Simulation summary

- tetragonal Pt₂CaSiGe (I4mm, tetragonal): DFT (r2SCAN) formation enthalpy -0.87 eV per atom
- hexagonal GaZr₄O₂S (P-6m2, hexagonal): DFT (r2SCAN) formation enthalpy -1.81 eV per atom
- ZrV2B6 (P6/mmm): WC formation enthalpy -0.79 eV per atom
- trigonal ordered W₀.₅Mo₀.₅Al₅ (P312, trigonal): r²SCAN+rVV10 formation enthalpy -0.23 eV per atom
- orthorhombic PdK₂ClBr₃ (Amm2, orthorhombic): DFT (LDA) formation enthalpy -1.45 eV per atom
- W4NiGaC2 (P-6m2): r²SCAN+rVV10 formation enthalpy 0.15 eV per atom
- Hg3ZnSTe3 (R3m): hybrid DFT (HSE06) formation enthalpy -0.35 eV per atom
- CaSO4 (I41/amd): AM05 (remark: doubtful: it includes the strain energy of another functional's geometry) formation enthalpy -2.12 eV per atom; vs experimental value: CaSO4 (orthorhombic, Cmcm): formation enthalpy -1434.1 kJ/mol (298 K)
- tetragonal Pt₂TiMg (P4/mmm, tetragonal): DFT (PBEsol) formation enthalpy -0.90 eV per atom
- hexagonal ZnAuLa₂Si₂ (P-6m2, hexagonal): OFR2 (remark: doubtful: it includes the strain energy of another functional's geometry) formation enthalpy -0.79 eV per atom
- tetragonal Sn₂PdLaSi (I4mm, tetragonal): rev-vdW-DF2 formation enthalpy -0.52 eV per atom
- monoclinic Rb₅HBr₃F (Cm, monoclinic): DFT (r2SCAN) formation enthalpy -1.83 eV per atom
- InPd2Ga (Cmcm): hybrid DFT (HSE06) formation enthalpy -0.71 eV per atom
- cubic In₈Au₃Ag (Pm-3m, cubic): OFR2 (remark: doubtful: it includes the strain energy of another functional's geometry) formation enthalpy -0.23 eV per atom
- trigonal Sn₂AgPd₂ (P3m1, trigonal): SCAN+rVV10 (remark: doubtful: it includes the strain energy of another functional's geometry) formation enthalpy -0.35 eV per atom
- rhombohedral Ag₃Cs₃As₂ (R-3m, rhombohedral): DFT (r2SCAN) formation enthalpy -0.45 eV per atom
- HfV3Al2C2 (P3m1): hybrid DFT (HSE06) formation enthalpy -0.61 eV per atom
- tetragonal AlGaHgSe₄ (I-4, tetragonal): DFT (PBEsol) formation enthalpy -0.58 eV per atom
- trigonal Al₆P₅Sb (P3m1, trigonal): MS-B86bl formation enthalpy -0.55 eV per atom
- rhombohedral BaLi₄As₂ (R-3m, rhombohedral): PET-OMAD-S (machine-learned potential) formation enthalpy -0.84 eV per atom
- InPdAu6 (I4/mmm): TM formation enthalpy -0.16 eV per atom
- beta-yttrium trialuminide: mBEEF formation enthalpy -0.46 eV per atom; vs experimental value: YAl3 (P63/mmc): formation enthalpy -185.6 kJ/mol (Calvet calorimetry)
- BaSrPF (P4/nmm): PET-MAD-S 1.6 (machine-learned potential) formation enthalpy -2.26 eV per atom
- rhombohedral PbMnO₃ (R-3, rhombohedral): mBEEF (remark: doubtful: it includes the strain energy of another functional's geometry) formation enthalpy -1.81 eV per atom